First-principles data

ordered Hf0.125Ti0.875Si in Pm / rev-vdW-DF2 (remark: doubtful: it includes the strain energy of another functional's geometry) / ΔHf -0.76 eV/atom
TiWO5 in Pmm2, uniaxial strain ε = -1.6% along [010] / DFT (r2SCAN) / strain energy 2.588 meV/atom / uniaxial stress (tension positive) -3.654 GPa
PtSe2, freestanding sheet / GFN1-xTB (tight binding) / lowest q = 0 optical phonon frequency ν_opt (minus sign if imaginary) 145.5 1/cm
cubic double perovskite Ba2ScTaO6, P4/mmm site ordering, fraction of unlike pairs = 100% / DFT (PBE) (remark: doubtful: it includes the strain energy of another functional's geometry) / ΔHf -3.22 eV/atom
MoNiSi2 in P4/mmm / MACE-MPA-0 (machine-learned potential) / C44 76.48 GPa / νH 0.386 / longitudinal sound speed in the polycrystalline material 6.950 km/s / transverse wave speed cT in a polycrystalline solid 2.992 km/s / θD^el 432.0 K
LuGa3O6 in Cm / DFT (PBEsol) (remark: doubtful: it relaxed to a cell whose proportions differ from the given one's by over 8%) / lowest q = 0 optical phonon frequency ν_opt (minus sign if imaginary) 75.93 1/cm
Al5InAs6 in Cm / DFT (PBEsol) (remark: doubtful) / unit-cell edge length b 12.19 Å
AlB3N4 in P-6m2, under 2 GPa / PBE+D3(BJ) / computed Eg^dir 3.542 eV
Ni8CO in P4/mmm, collinear AFM, moments changing sign from one (100) plane to the next / DFT (PBEsol) / magnetic moment per atom 0.23 μB/atom
27R-SiC in R3m, +3% biaxial strain in (0001), no Poisson relaxation / DFT-LDA / electron effective mass 0.37 m₀ [experimental value: unstrained SiC (phase not stated): electron mass = 0.6 m_e (mean value)]
ordered W0.5Mo0.5O3, freestanding sheet, under an in-plane biaxial strain of +1.6% / hybrid DFT (HSE06) / computed bandgap energy 1.09 eV
Sn2SSe in Amm2 / rev-vdW-DF2 / density 5.677 g/cm^3 / average nearest-neighbor distance ⟨dNN⟩ 2.670 Å / a 4.194 Å / unit-cell edge length b 4.186 Å / c 11.61 Å / ⟨d⟩ from the Sn site to its 5 NNs 2.911 Å
CTa2 in P-3m1, fixed CV2 cell / DFT (PBE) / D(E) averaged from about 0.2 eV below to about 0.2 eV above EF 0.348 states/eV per atom / mean Fermi velocity ⟨vF⟩ 4.809 10⁵ m/s
SnSSe in P63mc, (0001) plane strained biaxially by -1.5% / PBE+D3(BJ) (remark: without LO-TO splitting) / ω_max(Γ) 328 1/cm
Ta2O5 in Cmmm, uniaxial strain ε = -1.5% along [010] / DFT (PBEsol) / volume 13.7 A^3/atom [experimental value: unstrained Ta2O5 (Pmmm): volume = 12.73 Å³/atom (diffraction)]
Au6SnSb in Pmm2, fixed Cu6SnSb cell / DFT-LDA / D(E) averaged from about 0.2 eV below to about 0.2 eV above EF 0.226 states/eV per atom